Relaxed structures from a DFT study of interstitial As in ZnTe (F-43m)

They can include metastable forms and reference structures, such as a clean host or a free molecule. Learned potentials proposed many of the starting structures, and made any amorphous part.

A periodic cell (AsTe27Zn27, atomic moments summing to 0.6 μB), relaxed in r2SCAN+rVV10 with forces of up to 0.26 eV/Å left:
55
Lattice="9.1221 0 -9.1221 0 9.1221 -9.1221 9.1221 9.1221 0" pbc="T T T"
Te 10.775 10.765 -16.758
Te 13.573 13.591 -16.722
Te 8.531 8.475 -16.401
As 15.851 15.855 -16.115
Zn 12.131 9.111 -15.193
Zn 9.081 12.094 -15.194
Zn 15.137 12.139 -15.191
Zn 12.092 15.129 -15.179
Zn 18.206 15.157 -15.146
Zn 15.103 18.097 -15.105
Te 13.649 10.6 -13.655
Te 10.587 13.596 -13.659
Te 10.668 7.553 -13.61
Te 7.523 10.605 -13.639
Te 16.678 13.606 -13.623
Te 13.532 16.655 -13.577
Zn 9.085 9.102 -12.151
Zn 12.129 12.121 -12.126
Zn 6.075 12.165 -12.14
Zn 15.145 15.163 -12.126
Te 10.613 4.567 -10.669
Te 4.555 10.612 -10.664
Te 16.694 10.661 -10.706
Te 10.679 16.637 -10.716
Te 7.561 7.561 -10.635
Te 13.71 7.583 -10.603
Te 10.616 10.587 -10.612
Te 13.656 13.611 -10.595
Te 7.612 13.663 -10.638
Zn 3.036 6.057 -9.093
Zn 9.094 6.066 -9.115
Zn 6.061 9.11 -9.116
Zn 12.156 9.09 -9.094
Zn 9.109 12.142 -9.107
Zn 15.196 12.112 -9.08
Zn 6.08 15.129 -9.149
Te 7.59 4.518 -7.592
Te 4.535 7.587 -7.594
Te 10.619 7.56 -7.59
Te 7.566 10.631 -7.593
Te 13.697 10.562 -7.564
Te 10.604 13.675 -7.587
Zn 6.059 6.058 -6.091
Zn 9.103 9.114 -6.094
Zn 12.166 12.151 -6.091
Te 4.554 4.537 -4.557
Te 7.581 7.577 -4.58
Te 10.625 10.627 -4.58
Zn 9.083 6.052 -3.077
Zn 6.068 9.085 -3.05
Zn 9.132 12.148 -3.057
Zn 3.083 6.069 -3.003
Zn 12.109 9.134 -3.029
Zn 0.281 0.217 -0.37
Zn 3.07 3.078 -0.123

A periodic cell (AsTe27Zn27, atomic moments summing to 0.6 μB), relaxed in r2SCAN+rVV10 with forces of up to 0.16 eV/Å left:
55
Lattice="9.1221 0 -9.1221 0 9.1221 -9.1221 9.1221 9.1221 0" pbc="T T T"
Te 10.625 10.603 -16.76
Te 13.629 13.69 -16.771
Te 16.655 16.74 -16.768
Zn 9.115 12.123 -15.218
Zn 8.934 6.194 -15.118
Zn 6.099 9.108 -15.147
Te 13.784 10.575 -13.871
Te 10.621 7.547 -13.748
Te 7.623 10.613 -13.651
Te 10.65 13.615 -13.702
Te 16.648 13.671 -13.681
Te 13.652 16.691 -13.696
Zn 12.26 12.028 -12.341
Zn 9.146 15.164 -12.192
Zn 9.087 9.029 -12.148
Zn 15.145 15.183 -12.141
As 11.146 10.005 -11.466
Te 13.709 7.539 -10.754
Te 10.613 4.539 -10.689
Te 4.511 10.621 -10.683
Te 16.697 10.615 -10.697
Te 13.636 13.614 -10.703
Te 7.522 13.715 -10.689
Te 10.62 16.702 -10.674
Te 7.569 7.569 -10.642
Te 10.898 11.467 -9.451
Zn 12.2 9.049 -9.229
Zn 6.011 9.098 -9.178
Zn 15.169 12.128 -9.153
Zn 12.115 15.159 -9.164
Zn 9.099 6.048 -9.143
Zn 15.144 6.095 -9.15
Zn 8.672 12.464 -8.776
Te 4.549 7.526 -7.664
Te 10.631 7.591 -7.682
Te 7.596 4.495 -7.638
Te 7.477 10.57 -7.577
Te 13.735 10.563 -7.575
Te 10.55 13.894 -7.429
Zn 3.033 9.062 -6.154
Zn 6.059 12.204 -6.159
Zn 12.139 12.168 -6.152
Zn 6.089 6.045 -6.13
Zn 12.115 6.086 -6.108
Zn 9.132 9.112 -6.139
Te 4.567 4.514 -4.611
Te 7.637 7.538 -4.624
Te 10.616 10.639 -4.621
Zn 6.055 3.004 -3.063
Zn 3.018 6.03 -3.118
Zn 6.114 9.094 -3.139
Zn 12.122 9.112 -3.092
Zn 9.092 12.153 -3.084
Zn 3.002 3.03 -0.034
Zn 9.093 9.116 -0.04

A periodic cell (AsTe27Zn27, charge +2, atomic moments summing to 0.6 μB), relaxed in r2SCAN+rVV10:
55
Lattice="9.1221 0 -9.1221 0 9.1221 -9.1221 9.1221 9.1221 0" pbc="T T T"
Te 10.814 10.662 -16.763
Te 16.867 16.639 -16.756
Te 13.734 13.712 -16.695
Zn 9.28 12.238 -15.229
Zn 9.21 6.051 -15.064
Te 10.701 7.635 -13.678
Te 13.723 10.661 -13.662
Te 7.583 10.622 -13.622
Te 10.683 13.688 -13.643
Te 16.742 13.667 -13.649
Te 13.633 16.64 -13.617
Zn 9.133 3.05 -12.107
Zn 6.133 6.056 -12.118
Zn 12.159 6.097 -12.138
Zn 9.155 9.028 -12.128
Zn 12.189 12.146 -12.143
Te 10.579 10.669 -10.678
Te 10.734 16.65 -10.711
Te 10.661 4.561 -10.627
Te 7.612 7.572 -10.612
Te 13.649 7.647 -10.644
Te 4.601 10.622 -10.645
Te 16.737 10.6 -10.593
Te 7.585 13.708 -10.645
Te 13.696 13.665 -10.634
Zn 15.122 6.118 -9.172
Zn 0.236 9.104 -9.247
Zn 12.022 9.078 -9.17
Zn 9.128 6.045 -9.108
Zn 3.078 6.066 -9.097
Zn 6.113 9.12 -9.103
Zn 15.161 12.15 -9.096
Zn 9.078 12.168 -9.121
Te 7.594 4.519 -7.571
Te 4.589 7.584 -7.612
Te 10.597 7.576 -7.582
Te 7.604 10.643 -7.598
Te 13.407 10.729 -7.649
Te 10.577 13.722 -7.632
As 7.636 0.994 -7.224
Zn 6.085 6.095 -6.065
Zn 12.139 6.077 -6.114
Zn 3.14 9.126 -6.067
Zn 9.102 9.132 -6.072
Zn 6.119 12.171 -6.071
Zn 11.988 12.253 -6.016
Zn 14.685 9.345 -5.873
Te 4.505 4.591 -4.594
Te 7.601 7.595 -4.556
Te 10.596 10.629 -4.526
Zn 9.103 6.088 -3.058
Zn 3.046 0.042 -3.043
Zn 5.945 3.172 -2.99
Zn 6.094 9.118 -3.039
Zn 3.161 3.121 -0.051

A periodic cell (AsTe27Zn27, charge +2, net moment 1 μB), relaxed in HSE06:
55
Lattice="9.1221 0 -9.1221 0 9.1221 -9.1221 9.1221 9.1221 0" pbc="T T T"
Te 10.574 10.656 -16.71
Te 13.648 13.71 -16.71
Te 16.618 16.754 -16.746
Zn 15.212 12.226 -15.231
Zn 18.001 15.117 -15.215
Te 7.496 10.699 -13.703
Te 10.616 13.747 -13.687
Te 13.65 16.752 -13.682
Te 10.351 7.571 -13.569
Te 13.752 10.778 -13.568
Te 16.643 13.657 -13.604
Zn 6.039 6.154 -12.151
Zn 8.991 9.347 -12.087
Zn 12.071 12.27 -12.126
Te 10.644 4.577 -10.651
Te 7.664 7.598 -10.676
Te 13.633 7.66 -10.667
Te 4.574 10.653 -10.693
Te 16.672 10.716 -10.663
Te 7.569 13.74 -10.653
Te 10.618 10.723 -10.61
Te 13.679 13.712 -10.649
Te 10.625 16.783 -10.63
Zn 6.26 9.268 -9.257
Zn 15.124 6.1 -9.168
Zn 18.105 9.141 -9.212
Zn 12.142 15.227 -9.179
Zn 6.046 3.086 -9.104
Zn 9.165 6.118 -9.104
Zn 12.136 9.179 -9.121
Zn 9.104 12.28 -9.116
Te 4.842 7.536 -7.824
Te 7.648 4.551 -7.634
Te 10.639 7.65 -7.607
Te 7.632 10.717 -7.595
Te 13.641 10.696 -7.612
Te 10.627 13.78 -7.566
As 1.757 8.06 -6.951
Zn 3.783 9.342 -6.293
Zn 3.016 3.085 -6.086
Zn 6.193 6.066 -6.063
Zn 12.135 6.142 -6.088
Zn 9.137 9.176 -6.092
Zn 15.116 9.165 -6.092
Zn 9.059 3.101 -5.978
Te 4.54 4.633 -4.62
Te 7.624 7.65 -4.573
Te 10.639 10.685 -4.571
Zn 6.032 3.145 -3.055
Zn 3.068 6.101 -3.056
Zn 12.137 9.161 -3.066
Zn 0.015 3.057 -3.042
Zn 9.101 6.135 -3.025
Zn 6.114 9.115 -3.026
Zn 3.145 3.099 -0.084

A periodic cell (AsTe27Zn27, net moment 1 μB), relaxed in HSE06 with forces of up to 0.12 eV/Å left:
55
Lattice="9.1221 0 -9.1221 0 9.1221 -9.1221 9.1221 9.1221 0" pbc="T T T"
Te 13.74 13.642 -16.755
Te 10.703 10.696 -16.687
Te 16.63 16.714 -16.626
Zn 12.225 15.165 -15.237
Te 16.758 13.644 -13.75
Te 10.658 7.567 -13.72
Te 7.624 10.632 -13.688
Te 13.722 10.575 -13.729
Te 10.698 13.601 -13.743
Te 13.755 16.673 -13.739
Zn 9.148 9.1 -12.191
Zn 12.21 12.103 -12.197
Zn 9.219 15.162 -12.222
Zn 15.253 15.153 -12.213
As 11.596 16.235 -11.578
Te 10.67 4.564 -10.667
Te 7.622 7.566 -10.683
Te 13.722 7.568 -10.656
Te 10.677 10.598 -10.672
Te 16.683 10.704 -10.718
Te 7.625 13.619 -10.7
Te 13.769 13.582 -10.691
Te 4.6 10.658 -10.639
Te 9.766 16.366 -9.774
Zn 6.11 9.093 -9.159
Zn 9.16 12.144 -9.155
Zn 6.14 15.167 -9.156
Zn 12.243 15.151 -9.237
Zn 6.099 3.03 -9.107
Zn 9.149 6.088 -9.141
Zn 12.198 9.099 -9.141
Zn 8.886 0.354 -8.907
Te 4.571 7.564 -7.664
Te 7.629 4.552 -7.623
Te 10.688 7.567 -7.615
Te 7.641 10.595 -7.647
Te 13.697 10.624 -7.616
Te 10.71 13.626 -7.638
Zn 3.071 3.035 -6.101
Zn 9.118 3.043 -6.083
Zn 6.11 6.082 -6.107
Zn 3.063 9.069 -6.116
Zn 9.157 9.095 -6.114
Zn 6.12 12.105 -6.121
Zn 9.169 15.167 -6.142
Zn 6.056 0.037 -6.043
Te 4.59 4.549 -4.591
Te 7.661 7.568 -4.572
Te 10.63 10.671 -4.616
Zn 3.062 0.182 -3.088
Zn 6.092 3.03 -3.066
Zn 0.033 3.079 -3.071
Zn 3.078 6.08 -3.073
Zn 6.112 9.071 -3.066
Zn 3.068 3.069 -0.028

A periodic cell (AsTe27Zn27, charge -2, net moment 1 μB), relaxed in HSE06:
55
Lattice="9.1221 0 -9.1221 0 9.1221 -9.1221 9.1221 9.1221 0" pbc="T T T"
Te 13.77 13.698 -16.942
Te 10.671 10.664 -16.694
Te 16.743 16.753 -16.729
Zn 15.09 12.177 -15.102
Zn 12.315 15.178 -15.052
Te 16.914 13.671 -13.752
Te 10.62 7.584 -13.672
Te 13.698 10.323 -13.668
Te 7.634 10.653 -13.666
As 13.635 13.681 -13.727
Te 13.677 17.094 -13.691
Te 10.423 13.699 -13.594
Zn 15 15.132 -12.361
Zn 12.263 12.177 -12.274
Zn 6.085 12.165 -12.158
Zn 12.156 6.084 -12.149
Zn 9.093 9.093 -12.11
Te 7.52 7.502 -10.727
Te 10.659 10.624 -10.665
Te 16.715 10.649 -10.655
Te 10.634 4.552 -10.628
Te 13.673 7.585 -10.615
Te 4.579 10.652 -10.609
Te 7.615 13.653 -10.626
Te 10.636 16.753 -10.627
Te 13.614 13.671 -10.449
Zn 6.138 9.094 -9.152
Zn 9.137 0.057 -9.108
Zn 6.078 3.05 -9.103
Zn 2.995 6.094 -9.069
Zn 9.112 6.138 -9.134
Zn 12.117 9.102 -9.098
Zn 9.126 12.102 -9.118
Te 7.616 4.552 -7.612
Te 4.574 7.585 -7.626
Te 7.581 10.624 -7.583
Te 13.667 10.653 -7.632
Te 10.633 13.655 -7.613
Te 10.695 7.522 -7.549
Zn 6.125 0.126 -6.119
Zn 3.046 3.047 -6.08
Zn 9.111 3.06 -6.061
Zn 0.055 6.09 -6.126
Zn 6.096 6.085 -6.092
Zn 3.021 9.03 -6.102
Zn 9.148 9.103 -6.126
Te 4.566 4.565 -4.559
Te 7.629 7.585 -4.573
Te 10.617 10.653 -4.58
Zn 3.004 0.125 -3
Zn 0.023 3.052 -3.05
Zn 9.056 6.109 -2.971
Zn 6.122 9.017 -3.001
Zn 6.151 6.11 -0.061
Zn 3.059 3.058 -0.011

A periodic cell (AsTe27Zn27, charge +3), relaxed in DD-RSH-CAM:
55
Lattice="9.1221 0 -9.1221 0 9.1221 -9.1221 9.1221 9.1221 0" pbc="T T T"
Te 10.637 10.645 -16.739
Te 13.675 13.692 -16.694
Te 16.724 16.726 -16.726
Zn 12.1 9.116 -15.234
Te 10.644 7.6 -13.665
Te 7.592 10.66 -13.667
Te 13.661 10.699 -13.657
Te 16.692 13.689 -13.676
Te 13.671 16.683 -13.673
Te 10.69 13.693 -13.641
As 13.554 13.663 -13.555
Zn 9.104 9.118 -12.214
Zn 15.24 9.113 -12.095
Zn 6.262 6.248 -12.049
Zn 11.962 11.967 -11.952
Te 7.583 13.681 -10.652
Te 13.645 13.69 -10.687
Te 10.644 4.576 -10.644
Te 13.663 7.6 -10.646
Te 16.738 10.647 -10.635
Te 4.564 10.659 -10.649
Te 10.63 16.763 -10.626
Te 7.662 7.689 -10.537
Te 10.512 10.535 -10.511
Zn 9.105 0.014 -9.104
Zn 6.137 2.994 -9.091
Zn 9.123 6.03 -9.118
Zn 2.959 6.172 -9.064
Zn 12.217 9.118 -9.1
Zn 6.013 9.155 -9.101
Zn 9.089 12.241 -9.087
Te 10.54 7.689 -7.659
Te 7.59 4.581 -7.583
Te 4.564 7.608 -7.576
Te 7.636 10.598 -7.637
Te 13.668 10.66 -7.588
Te 10.65 13.681 -7.581
Zn 12.051 6.247 -6.258
Zn 6.197 12.094 -6.197
Zn 6.133 0.041 -6.13
Zn 9.103 2.994 -6.13
Zn 3.051 3.067 -6.057
Zn 0.022 6.133 -6.111
Zn 6.059 6.08 -6.054
Zn 9.103 9.156 -6.011
Te 4.553 4.569 -4.552
Te 7.579 7.607 -4.562
Te 10.649 10.661 -4.563
Zn 2.998 0.045 -2.998
Zn 0.023 3.025 -3.005
Zn 6.06 3.066 -3.049
Zn 3.044 6.08 -3.044
Zn 9.068 6.175 -2.955
Zn 3.008 3.025 -0.021
Zn 6.113 6.134 -0.025

A periodic cell (AsTe27Zn27, charge +2, net moment 1 μB), relaxed in DD-RSH-CAM with forces of up to 0.14 eV/Å left:
55
Lattice="9.1221 0 -9.1221 0 9.1221 -9.1221 9.1221 9.1221 0" pbc="T T T"
Te 10.583 10.641 -16.697
Te 13.644 13.708 -16.708
Te 16.619 16.756 -16.747
Zn 15.208 12.223 -15.226
Zn 17.994 15.115 -15.209
Te 7.491 10.698 -13.707
Te 10.616 13.752 -13.69
Te 13.65 16.751 -13.682
Te 10.366 7.595 -13.594
Te 16.638 13.653 -13.592
Te 13.749 10.787 -13.549
Zn 6.037 6.155 -12.148
Zn 8.995 9.351 -12.091
Zn 12.065 12.275 -12.123
Te 7.674 7.592 -10.68
Te 13.629 7.662 -10.669
Te 4.57 10.65 -10.692
Te 16.669 10.723 -10.664
Te 7.57 13.739 -10.653
Te 13.682 13.709 -10.65
Te 10.647 4.578 -10.649
Te 10.62 10.724 -10.605
Te 10.625 16.788 -10.624
Zn 6.264 9.268 -9.261
Zn 15.121 6.099 -9.17
Zn 18.102 9.147 -9.212
Zn 12.141 15.219 -9.186
Zn 6.045 3.086 -9.102
Zn 9.168 6.116 -9.102
Zn 12.137 9.178 -9.12
Zn 9.109 12.284 -9.111
Te 4.839 7.528 -7.833
Te 7.653 4.546 -7.636
Te 10.639 7.652 -7.607
Te 7.633 10.72 -7.592
Te 13.64 10.697 -7.613
Te 10.63 13.789 -7.558
As 1.755 8.048 -6.974
Zn 3.788 9.344 -6.288
Zn 3.016 3.084 -6.086
Zn 6.195 6.064 -6.066
Zn 12.135 6.144 -6.089
Zn 9.137 9.175 -6.092
Zn 15.113 9.163 -6.094
Zn 9.064 3.096 -5.977
Te 4.536 4.638 -4.624
Te 7.625 7.651 -4.574
Te 10.639 10.685 -4.572
Zn 6.027 3.146 -3.057
Zn 3.061 6.107 -3.063
Zn 12.135 9.159 -3.067
Zn 0.02 3.056 -3.04
Zn 9.104 6.136 -3.022
Zn 6.115 9.114 -3.023
Zn 3.136 3.088 -0.076

A periodic cell (AsTe27Zn27, charge +1), relaxed in DD-RSH-CAM with forces of up to 0.13 eV/Å left:
55
Lattice="9.1221 0 -9.1221 0 9.1221 -9.1221 9.1221 9.1221 0" pbc="T T T"
Te 16.593 16.755 -16.75
Te 10.526 10.617 -16.684
Te 13.64 13.701 -16.728
Zn 17.975 15.137 -15.229
Zn 9.082 12.189 -15.103
Te 7.433 10.745 -13.703
Te 10.616 13.745 -13.686
Te 13.647 16.749 -13.682
Te 13.771 10.786 -13.583
Te 16.625 13.624 -13.629
Te 10.187 7.582 -13.526
Zn 9.121 3.058 -12.159
Zn 12.068 6.178 -12.202
Zn 15.152 15.237 -12.163
Zn 8.954 9.411 -12.093
Zn 12.084 12.252 -12.139
Te 7.697 7.568 -10.73
Te 13.61 7.665 -10.699
Te 4.565 10.679 -10.698
Te 16.68 10.701 -10.655
Te 7.557 13.759 -10.656
Te 10.669 4.535 -10.637
Te 10.613 10.734 -10.607
Te 13.635 13.728 -10.637
Te 10.62 16.804 -10.622
Zn 6.315 9.286 -9.338
Zn 15.1 6.127 -9.171
Zn 18.114 9.147 -9.159
Zn 9.17 6.09 -9.122
Zn 3.017 6.184 -9.105
Zn 12.137 9.18 -9.128
Zn 3.087 12.132 -9.114
Zn 15.158 12.215 -9.136
Zn 9.125 12.315 -9.116
Te 5.022 7.486 -7.955
Te 7.678 4.504 -7.644
Te 10.638 7.641 -7.617
Te 7.653 10.721 -7.627
Te 13.627 10.714 -7.616
Te 10.617 13.807 -7.556
As 1.935 8.156 -6.778
Zn 2.998 3.107 -6.093
Zn 6.228 6.044 -6.104
Zn 12.141 6.129 -6.093
Zn 4.015 9.025 -6.124
Zn 9.139 9.176 -6.101
Zn 15.104 9.163 -6.105
Zn 6.083 12.203 -6.142
Te 4.482 4.721 -4.64
Te 7.628 7.645 -4.578
Te 10.637 10.69 -4.572
Zn 5.969 3.221 -3.071
Zn 12.132 9.162 -3.062
Zn 9.122 6.148 -3.015
Zn 6.119 9.135 -3.026

A periodic cell (AsTe27Zn27, charge -1), relaxed in DD-RSH-CAM:
55
Lattice="9.1221 0 -9.1221 0 9.1221 -9.1221 9.1221 9.1221 0" pbc="T T T"
Te 13.772 13.669 -16.76
Te 10.736 10.702 -16.71
Te 16.569 16.727 -16.571
Zn 9.112 12.113 -15.23
Zn 12.209 15.115 -15.206
Zn 15.092 18.239 -15.093
Te 10.674 13.531 -13.768
Te 16.765 13.672 -13.777
Te 10.651 7.558 -13.742
Te 7.608 10.6 -13.7
Te 13.733 10.555 -13.737
Te 13.663 16.655 -13.663
Zn 9.146 9.084 -12.195
Zn 12.215 12.09 -12.212
Zn 6.12 12.15 -12.184
Zn 15.215 15.119 -12.213
Zn 9.364 15.29 -12.233
As 11.548 16.27 -11.549
Te 7.677 13.637 -10.772
Te 10.675 4.579 -10.676
Te 7.605 7.551 -10.693
Te 13.739 7.557 -10.65
Te 10.677 10.581 -10.675
Te 16.701 10.702 -10.736
Te 13.775 13.535 -10.68
Te 4.625 10.684 -10.62
Te 9.665 16.373 -9.659
Zn 12.247 15.29 -9.372
Zn 9.175 12.183 -9.173
Zn 6.219 15.158 -9.184
Zn 9.142 6.089 -9.139
Zn 6.118 9.091 -9.147
Zn 12.197 9.083 -9.14
Zn 15.23 12.114 -9.109
Zn 8.879 0.37 -8.884
Te 4.586 7.55 -7.668
Te 7.664 10.613 -7.661
Te 10.777 13.642 -7.686
Te 7.63 4.532 -7.629
Te 10.693 7.55 -7.601
Te 13.698 10.601 -7.606
Zn 9.191 15.161 -6.224
Zn 6.111 6.065 -6.107
Zn 3.067 9.058 -6.138
Zn 9.153 9.092 -6.111
Zn 6.125 12.102 -6.122
Zn 12.18 12.15 -6.12
Te 4.592 4.53 -4.595
Te 7.669 7.552 -4.582
Te 10.622 10.683 -4.615
Zn 0.02 3.102 -3.088
Zn 3.09 6.09 -3.09
Zn 6.133 9.056 -3.067
Zn 2.973 0.23 -2.963
Zn 3.092 3.101 -0.023

A periodic cell (AsTe27Zn27, net moment 1 μB), relaxed in DD-RSH-CAM with forces of up to 0.12 eV/Å left:
55
Lattice="9.1221 0 -9.1221 0 9.1221 -9.1221 9.1221 9.1221 0" pbc="T T T"
Te 13.744 13.646 -16.754
Te 10.715 10.696 -16.685
Te 16.627 16.714 -16.621
Zn 12.226 15.165 -15.235
Te 16.757 13.648 -13.755
Te 10.655 7.565 -13.72
Te 7.628 10.633 -13.684
Te 13.722 10.575 -13.729
Te 10.699 13.598 -13.745
Te 13.75 16.678 -13.731
Zn 9.15 9.098 -12.189
Zn 12.21 12.102 -12.196
Zn 9.218 15.158 -12.221
Zn 15.25 15.151 -12.212
As 11.596 16.229 -11.579
Te 10.67 4.569 -10.667
Te 7.621 7.566 -10.684
Te 13.723 7.566 -10.653
Te 10.676 10.6 -10.671
Te 16.681 10.705 -10.732
Te 7.625 13.616 -10.706
Te 13.775 13.575 -10.689
Te 4.602 10.657 -10.631
Te 9.769 16.375 -9.775
Zn 6.111 9.088 -9.156
Zn 9.161 12.147 -9.155
Zn 12.241 15.144 -9.238
Zn 6.146 15.166 -9.158
Zn 6.106 3.025 -9.103
Zn 9.148 6.09 -9.141
Zn 12.196 9.097 -9.143
Zn 8.874 0.368 -8.897
Te 4.567 7.56 -7.668
Te 7.63 4.558 -7.623
Te 10.69 7.566 -7.614
Te 7.642 10.597 -7.649
Te 13.694 10.624 -7.619
Te 10.717 13.622 -7.638
Zn 3.074 3.032 -6.097
Zn 9.115 3.04 -6.088
Zn 6.109 6.087 -6.108
Zn 3.066 9.063 -6.114
Zn 9.154 9.091 -6.116
Zn 6.121 12.103 -6.121
Zn 9.172 15.164 -6.149
Zn 6.052 0.045 -6.039
Te 4.592 4.555 -4.592
Te 7.663 7.566 -4.57
Te 10.619 10.674 -4.621
Zn 3.058 0.19 -3.089
Zn 6.087 3.027 -3.068
Zn 0.033 3.084 -3.072
Zn 3.078 6.082 -3.073
Zn 6.109 9.066 -3.069
Zn 3.069 3.073 -0.028

A periodic cell (AsTe27Zn27, charge -3), relaxed in DD-RSH-CAM:
55
Lattice="9.1221 0 -9.1221 0 9.1221 -9.1221 9.1221 9.1221 0" pbc="T T T"
Te 13.772 13.72 -17.025
Te 10.673 10.683 -16.693
Te 16.748 16.759 -16.739
Zn 15.09 12.228 -15.099
Zn 12.331 15.024 -15.039
Te 17 13.699 -13.758
Te 10.617 7.623 -13.659
Te 13.702 10.261 -13.66
Te 7.62 10.638 -13.667
As 13.646 13.518 -13.709
Te 13.676 16.988 -13.692
Te 10.341 13.727 -13.593
Zn 14.993 14.995 -12.361
Zn 12.259 12.234 -12.26
Zn 12.149 6.105 -12.146
Zn 9.081 9.099 -12.086
Te 7.497 7.479 -10.753
Te 10.666 10.646 -10.677
Te 16.716 10.669 -10.656
Te 10.624 4.574 -10.625
Te 13.655 7.624 -10.612
Te 4.58 10.636 -10.624
Te 7.622 13.646 -10.62
Te 10.627 16.76 -10.626
Te 13.611 13.696 -10.351
Zn 6.167 9.101 -9.164
Zn 9.138 0.076 -9.11
Zn 6.079 3.051 -9.076
Zn 9.114 6.18 -9.134
Zn 12.088 9.11 -9.088
Zn 9.124 12.091 -9.117
Zn 2.991 6.129 -9.03
Te 7.624 4.574 -7.623
Te 4.587 7.627 -7.631
Te 7.567 10.648 -7.571
Te 13.666 10.636 -7.617
Te 10.626 13.652 -7.619
Te 10.723 7.499 -7.523
Zn 9.16 9.112 -6.158
Zn 6.103 0.076 -6.099
Zn 3.046 3.052 -6.082
Zn 9.087 3.066 -6.062
Zn 0.093 6.124 -6.126
Zn 6.101 6.106 -6.101
Zn 3.021 9.047 -6.104
Te 4.566 4.581 -4.561
Te 7.63 7.628 -4.595
Te 10.631 10.64 -4.582
Zn 0.046 3.058 -3.053
Zn 3.025 0.078 -3.024
Zn 6.085 3.047 -3.037
Zn 9.012 6.141 -2.979
Zn 6.131 9.025 -2.993
Zn 6.145 6.139 -0.102
Zn 3.058 3.064 -0.039

A periodic cell (AsTe27Zn27, charge -2, net moment 1 μB), relaxed in DD-RSH-CAM:
55
Lattice="9.1221 0 -9.1221 0 9.1221 -9.1221 9.1221 9.1221 0" pbc="T T T"
Te 13.774 13.701 -16.933
Te 10.673 10.668 -16.692
Te 16.745 16.756 -16.729
Zn 15.089 12.16 -15.101
Zn 12.31 15.185 -15.057
Te 16.907 13.671 -13.756
Te 10.615 7.587 -13.665
Te 13.699 10.307 -13.668
Te 7.641 10.653 -13.662
As 13.634 13.681 -13.729
Te 13.676 17.102 -13.692
Te 10.432 13.702 -13.59
Zn 15.003 15.137 -12.358
Zn 12.264 12.16 -12.276
Zn 6.083 12.162 -12.16
Zn 12.155 6.084 -12.148
Zn 9.091 9.091 -12.104
Te 7.515 7.495 -10.732
Te 10.662 10.627 -10.669
Te 16.716 10.652 -10.655
Te 10.631 4.556 -10.625
Te 13.666 7.588 -10.61
Te 4.583 10.652 -10.603
Te 7.616 13.646 -10.625
Te 10.636 16.756 -10.625
Te 13.61 13.671 -10.456
Zn 6.145 9.092 -9.153
Zn 9.138 0.061 -9.107
Zn 6.079 3.051 -9.106
Zn 2.993 6.097 -9.069
Zn 9.11 6.141 -9.136
Zn 12.11 9.102 -9.097
Zn 9.126 12.096 -9.118
Te 7.62 4.555 -7.615
Te 4.58 7.589 -7.631
Te 7.577 10.628 -7.58
Te 13.664 10.653 -7.637
Te 10.633 13.65 -7.614
Te 10.694 7.517 -7.549
Zn 6.13 0.128 -6.125
Zn 3.048 3.045 -6.079
Zn 9.115 3.062 -6.062
Zn 0.055 6.094 -6.128
Zn 6.097 6.085 -6.093
Zn 3.015 9.024 -6.108
Zn 9.149 9.103 -6.132
Te 4.566 4.567 -4.558
Te 7.633 7.588 -4.58
Te 10.612 10.654 -4.583
Zn 2.999 0.127 -2.994
Zn 0.02 3.053 -3.048
Zn 9.055 6.113 -2.968
Zn 6.129 9.01 -2.994
Zn 6.154 6.114 -0.062
Zn 3.059 3.061 -0.007

A periodic cell (AsTe27Zn27, net moment 1 μB), relaxed in HSE06 with forces of up to 0.14 eV/Å left:
55
Lattice="9.1221 0 -9.1221 0 9.1221 -9.1221 9.1221 9.1221 0" pbc="T T T"
Te 10.634 10.661 -16.762
Te 13.71 13.671 -16.756
Te 16.786 16.688 -16.732
Zn 12.208 9.302 -15.243
Zn 15.239 18.194 -15.222
Te 16.743 13.613 -13.756
Te 7.566 10.698 -13.75
Te 13.73 10.661 -13.678
Te 10.667 13.687 -13.712
Te 13.718 16.689 -13.697
Te 9.78 7.274 -12.815
Zn 6.09 12.155 -12.16
Zn 12.195 12.198 -12.196
Zn 15.268 15.172 -12.204
Zn 12.193 18.223 -12.186
Zn 8.888 9.482 -11.929
Te 10.711 4.489 -10.656
Te 13.689 7.564 -10.706
Te 4.567 10.631 -10.665
Te 16.768 10.596 -10.683
Te 13.745 13.649 -10.677
Te 7.618 13.673 -10.671
Te 10.684 16.687 -10.664
Te 10.716 10.695 -10.61
Te 7.5 7.597 -10.538
Zn 9.158 6.044 -9.181
Zn 15.244 12.11 -9.159
Zn 12.219 15.162 -9.164
Zn 12.189 9.071 -9.15
Zn 6.043 9.167 -9.096
Zn 3.07 12.142 -9.127
Zn 9.106 12.151 -9.143
Zn 9.164 18.215 -9.148
Te 7.633 4.525 -7.658
Te 4.629 7.56 -7.675
Te 10.687 13.585 -7.687
Te 10.652 7.566 -7.642
Te 7.617 10.625 -7.618
Te 13.727 10.579 -7.64
Zn 9.229 15.151 -6.155
Zn 9.151 3.071 -6.109
Zn 6.114 6.042 -6.141
Zn 12.196 6.081 -6.118
Zn 9.142 9.099 -6.114
Zn 6.092 12.148 -6.118
Zn 12.202 12.108 -6.121
As 2.472 7.109 -5.521
Te 4.633 4.472 -4.608
Te 7.614 7.565 -4.609
Te 10.671 10.6 -4.596
Zn 3.102 6.027 -3.136
Zn 9.141 6.086 -3.066
Zn 6.113 9.092 -3.075
Zn 9.159 12.147 -3.075
Zn 6.108 6.083 -0.025
